First-principles data

Compound  Symmetry  Case  Method  Remark  Result  experiment
Ga₃In₃Se₄Te₂  -  two-dimensional crystal  PET-MAD-S 1.6 (machine-learned potential)  -  heat of formation -0.57 eV/atom  -
Mg₄SrGe₃  P4/mmm, tetragonal  -  GGA-PBEsol  -  cell volume per atom 22.4 Å^3/atom  -
Co₂RhMgC  P4/mmm, tetragonal  -  LDA  -  magnetic moment per atom 0.17 Bohr magnetons per atom  -
YCrGa5  P4/mmm  spins alternating (100) planes  GGA-PBEsol  -  electronic density of states near the Fermi level (within about 0.4 eV) 0.539 states/eV per atom; largest local magnetic moment (spin contribution) 1.962 Bohr magnetons; energy difference ΔE relative to the ferromagnetically initialised solution 122.2 meV per Cr atom  -
ordered Zr₀.₂₅Ti₀.₇₅O₂  Pm, monoclinic  -2.4% uniaxial strain parallel to [010]  r²SCAN  doubtful  average electron effective mass 4.67 mₑ  -
Sr₂Ca₂AsBiO  I4mm, tetragonal  -  HSE06  -  heat of formation -1.76 eV/atom  -
In₄Cu₄Se₇S  Imm2, orthorhombic  -3.6% uniaxial strain parallel to [010]  r²SCAN  -  total energy per atom referenced to zero strain 7.410 meV/atom; uniaxial normal stress (compression negative) -2.652 GPa  -
Ni₃Pt₄Mn₂Fe₃  P2/m, monoclinic  -  GGA-PBEsol  not the ground state  heat of formation -0.12 eV/atom  -
C2H18CdN2O12S2  P-1  at 1 GPa  rVV10  -  cell parameter a 6.909 Å; b 7.177 Å; lattice constant c 7.367 Å; calculated density 2.225 g cm⁻³; mean distance to the closest neighbouring atom 1.194 Å; shortest Cd–neighbor distance in the first coordination shell 2.293 Å  C2H18CdN2O12S2 (P-1): a = 6.911, b = 7.306, c = 7.363 Å (single crystal, 293 K, single-crystal X-ray diffraction, on the paper's own axes)
VWTa₂S₈  P3m1, trigonal  -  rev-vdW-DF2  -  heat of formation -1.08 eV/atom  -
PtNbS₂Se₂  Pm, monoclinic  at 3 GPa  rev-vdW-DF2  -  cell volume per atom 19.0 Å^3/atom  -
Ba₃Te₂O₉  R-3m, rhombohedral  -  GGA-PBEsol  -  Voigt–Reuss–Hill shear modulus 56.63 GPa; E_Hill 143.0 GPa; elastic stiffness constant C11 202.5 GPa; elastic stiffness constant C12 62.29 GPa; elastic stiffness constant C13 56.89 GPa  -